First-principles data

With RS-DDH, we obtain for chalcopyrite BeSiAs2 (space group I-42d) a theoretical min. direct gap of 1.609 eV.
With PBE0, we obtain for LaO$_{10}$Pd$_{4}$Y$_{3}$ (space group #6) ((001) biaxial strain, ε = -2.4%) a theoretical min. direct gap of 3.940 eV.
With HSE06+D3, we obtain for Br$_{4}$ClIIn$_{2}$ (space group #8) a theoretical min. direct gap of 3.481 eV.
Calculations on Cu$_{2}$GaInO$_{4}$ (space group #12) with GW (G0W0@HSE06) yield a theoretical min. direct gap of 2.584 eV.
With HSE06+D3(BJ), we obtain for S$_{4}$SnW (space group #187) a theoretical min. direct gap of 1.679 eV, a hole effective mass (harmonic mean over directions) of 0.782 m0, a C$_{11}$ of 222.9 GPa, a C$_{12}$ of 66.70 GPa, a C$_{13}$ of 9.50 GPa and a C$_{33}$ of 64.04 GPa.
Calculations on Hg2Mg4SeTe5 (space group P3m1) with HSE06 yield a theoretical min. direct gap of 0.696 eV.
With DD-PBE0, we obtain for F$_{3}$Li$_{3}$MoO$_{3}$ (space group #146) a theoretical min. direct gap of 7.451 eV.
With HSE06+D3(BJ), we obtain for antimony(III) oxide (Sb$_{2}$O$_{3}$) (space group #14) ((010) biaxial strain, ε = -2.4%) a theoretical min. direct gap of 3.504 eV, an E$_{strain}$ of 6.067 meV atom⁻¹ and an average in-plane normal stress (+ tensile, − compressive) of -2.462 GPa. As measured, unstrained Sb2O3 (orthorhombic, Pccn) has an optical gap of 3.3 eV.
With DD-RSH-CAM, we obtain for BaHInSn (space group #156) a theoretical min. direct gap of 0.644 eV.
With PBEsol+D3(BJ)+U, we obtain for SrCu2SiS4 (space group I-42m) (+2.4% biaxial strain in the (001) plane) a theoretical min. direct gap of 1.466 eV. Experiment gives unstrained SrCu2SiS4 (P31) a smallest direct gap of 3.4 eV (powder, diffuse reflectance).
Calculations on 27R-silicon carbide ((0001) biaxial strain, ε = -0.8%) with LDA yield a theoretical min. direct gap of 3.143 eV. When unstrained SiC (cubic, F-43m) is measured, the smallest direct gap is 6.0 eV (300 K).
With PBEsol, we obtain for AlLuO$_{6}$Y$_{2}$ (space group #148) ((10-10) biaxial strain, ε = -2%) a theoretical min. direct gap of 3.975 eV.
With PBE0, we obtain for Al$_{2}$PSb (space group #26) ((001) biaxial strain, ε = -0.5%) a theoretical min. direct gap of 2.118 eV.
With HSE06, we obtain for GeH$_{6}$Na$_{2}$O$_{6}$ (space group #148) a theoretical min. direct gap of 6.230 eV.
Calculations on CaCl$_{6}$Zr (space group #225) with GLLB-SC yield a theoretical min. direct gap of 5.877 eV.
Calculations on mercury tungstate (HgWO$_{4}$) (space group #88) with ωB97X yield a theoretical min. direct gap of 8.651 eV.
With HSE06, we obtain for HgLi$_{2}$SeSnTe$_{3}$ (space group #8) a theoretical min. direct gap of 1.259 eV and a hole effective mass (harmonic mean over directions) of 0.352 m0.
Calculations on cesium magnesium chloride (CsMgCl$_{3}$) (space group #221) (cell parameters taken from CsCdCl$_{3}$) with HSE06 yield a theoretical min. direct gap of 5.085 eV. In experiments on unstrained CsMgCl3 (P63/mmc), the band gap is 8.5 eV.
Calculations on Pt$_{2}$S$_{2}$Se$_{4}$Sn (space group #12) with HSE06+D3(BJ) yield a theoretical min. direct gap of 1.431 eV, a Hill shear modulus of 35.74 GPa, a Young's modulus E in the Hill approximation of 87.94 GPa and a polycrystalline Poisson's ratio ν (Hill average) of 0.230.
Calculations on B$_{2}$BaGeO$_{6}$ (space group #148) (under uniaxial strain of +1.5% in the [0001] direction) with HSE06 yield a theoretical min. direct gap of 6.503 eV.
Calculations on CaO2 (space group Immm) with optB88-vdW yield a theoretical min. direct gap of 2.316 eV.
Calculations on magnesium germanium nitride (MgGeN$_{2}$) (space group #122) ((110) biaxial strain, ε = -2.4%) with M06-SX yield a theoretical min. direct gap of 4.611 eV. Measurements on MgGeN2 (Pna21) find a band gap of 4.28 eV (film, optical transmittance).
Calculations on AgScPbO4 (space group I-4) with PBE0 yield a theoretical min. direct gap of 3.113 eV.
Calculations on GaInO$_{3}$ II ((11-20) biaxial strain, ε = -0.8%) with r²SCAN yield a theoretical min. direct gap of 2.470 eV. Experimentally, unstrained GaInO3 (β-Ga2O3 type, C2/m) has a band gap of 3.3 eV (approximate).